- GePb₉ (R3m): HISS (remark: doubtful) electronic density of states near the Fermi level (within about 0.2 eV) 0.207 states/eV per atom
- MgCdPt₂In₂ (P4̄m2): r2SCAN+SOC electronic density of states near the Fermi level (within about 0.2 eV) 0.406 states/eV per atom
- Ta₄NiCo (I422), +1.5% uniaxial strain along [001], other dimensions held: r2SCAN electronic density of states near the Fermi level (within about 0.2 eV) 0.904 states/eV per atom
- CaLiYIn (F4̄3m): r2SCAN electronic density of states near the Fermi level (within about 0.2 eV) 0.571 states/eV per atom, average Fermi velocity 4.005 10⁵ m/s
- face-centered cubic gold, +1.5% uniaxial strain along [111]: optB86b-vdW electronic density of states near the Fermi level (within about 0.2 eV) 0.288 states/eV per atom, average Fermi velocity 13.36 10⁵ m/s, direction-averaged ω_p 8.864 eV, free-carrier plasma energy in the ab plane 8.891 eV, Drude plasma frequency for light polarized along c 8.811 eV, (ρλ)_avg over directions 8.505 10⁻¹⁶ Ω m²; vs experiment: unstrained Au (Fm-3m): plasma energy = 9.03 eV (by Drude fit to optical constants), plasma energy = 9 eV (approximate, Drude plasma energy), plasma energy = 8.6 eV (Drude fit to optical data)
- ZrPd (Cmcm): PBEsol electronic density of states near the Fermi level (within about 0.2 eV) 0.778 states/eV per atom, average Fermi velocity 2.610 10⁵ m/s, direction-averaged ω_p 3.327 eV, (ρλ)_avg over directions 17.20 10⁻¹⁶ Ω m²
- Pt4Ta3Nb (I4/mmm): optPBE-vdW electronic density of states near the Fermi level (within about 0.2 eV) 0.616 states/eV per atom
- monoclinic tungsten diphosphide, +3% uniaxial strain along [100]: vdW-DF-cx electronic density of states near the Fermi level (within about 0.2 eV) 0.314 states/eV per atom
- Ni₆SbAs (Cmmm): PBEsol+SOC electronic density of states near the Fermi level (within about 0.2 eV) 0.865 states/eV per atom
- TiNiP (P6̄m2): LDA electronic density of states near the Fermi level (within about 0.2 eV) 0.710 states/eV per atom, average Fermi velocity 3.174 10⁵ m/s
- YCdCu (I4mm), on the lattice of YAgCu: HSE12s electronic density of states near the Fermi level (within about 0.2 eV) 0.452 states/eV per atom, average Fermi velocity 4.696 10⁵ m/s
- Y₂CuZnAs₂O₂ (P4̄m2): r2SCAN+D3(BJ) electronic density of states near the Fermi level (within about 0.2 eV) 0.182 states/eV per atom
- Ca₄Cd (I4/m): PBEsol electronic density of states near the Fermi level (within about 0.2 eV) 1.079 states/eV per atom, G_VRH 9.57 GPa, Young's modulus (Voigt–Reuss–Hill average) 25.05 GPa, stiffness matrix element C11 31.33 GPa, stiffness matrix element C12 17.11 GPa, stiffness matrix element C13 15.48 GPa
- NiCu₄Al₅ (P4/mmm): MS-PBEl electronic density of states near the Fermi level (within about 0.2 eV) 0.223 states/eV per atom
- TaNbAu3 (Cmcm): r2SCAN+D3(BJ) electronic density of states near the Fermi level (within about 0.2 eV) 0.599 states/eV per atom
- MoGeO₂ (C2/m): TPSS (remark: doubtful) electronic density of states near the Fermi level (within about 0.2 eV) 0.336 states/eV per atom
- Au2Se (P-3m1): LDA electronic density of states near the Fermi level (within about 0.2 eV) 0.544 states/eV per atom, average Fermi velocity 8.714 10⁵ m/s
- Ti₃Au (P4/mmm): PBEsol electronic density of states near the Fermi level (within about 0.2 eV) 1.000 states/eV per atom, average Fermi velocity 2.075 10⁵ m/s
- Pd₂Ag₂Al (I4/mmm), +3% shear strain between [100] and [001]: mBEEF electronic density of states near the Fermi level (within about 0.2 eV) 0.251 states/eV per atom, strain energy E_s 2.249 meV per atom, stress in shear 1.661 GPa
- Ca₂Rh₃Zn (R3̄m): HSE06 electronic density of states near the Fermi level (within about 0.2 eV) 0.358 states/eV per atom
- La₂RhZnC (P4/mmm): HSE12+SOC electronic density of states near the Fermi level (within about 0.2 eV) 0.483 states/eV per atom
- HfTaN (P3m1): LDA electronic density of states near the Fermi level (within about 0.2 eV) 0.229 states/eV per atom, average Fermi velocity 4.497 10⁵ m/s
- Li₆Ag₂B (Fm3̄m), on the lattice of Pd6Ag2B: r2SCAN electronic density of states near the Fermi level (within about 0.2 eV) 0.384 states/eV per atom
- LiAl3 (Cmmm): r2SCAN electronic density of states near the Fermi level (within about 0.2 eV) 0.364 states/eV per atom, average Fermi velocity 11.31 10⁵ m/s, direction-averaged ω_p 9.784 eV, (ρλ)_avg over directions 6.768 10⁻¹⁶ Ω m²
- HfTiRuN₃ (I4mm), on the lattice of HfTiNbN3: WC electronic density of states near the Fermi level (within about 0.2 eV) 0.417 states/eV per atom
- TiMnMo (Imma): r2SCAN (remark: doubtful) electronic density of states near the Fermi level (within about 0.2 eV) 0.580 states/eV per atom, near-E_F spin polarization 28.87 %, largest local magnetic moment (spin contribution) 2.429 μB
- RhPtZnCd (Pmmm), on the lattice of RhPtZnIn: r2SCAN electronic density of states near the Fermi level (within about 0.2 eV) 0.406 states/eV per atom, direction-averaged ω_p 5.706 eV, (ρλ)_avg over directions 11.64 10⁻¹⁶ Ω m²
- Hf₂SSe₂Te (P3m1): OFR2 electronic density of states near the Fermi level (within about 0.2 eV) 0.198 states/eV per atom
- L12 TaRh3 (Pm-3m): PBEsol electronic density of states near the Fermi level (within about 0.2 eV) 0.518 states/eV per atom, average Fermi velocity 5.381 10⁵ m/s
- SrAg₅ (P6/mmm), +3% biaxial strain in the (11-20) plane: PBEsol electronic density of states near the Fermi level (within about 0.2 eV) 0.390 states/eV per atom, ⟨σ_∥⟩ (tension positive) 3.397 GPa
- LaPtIrP₂ (I4̄m2): vdW-DF-cx electronic density of states near the Fermi level (within about 0.2 eV) 0.663 states/eV per atom
- Ag₃HF₂ (P3̄m1), on the lattice of Na3HF2: LAK electronic density of states near the Fermi level (within about 0.2 eV) 0.060 states/eV per atom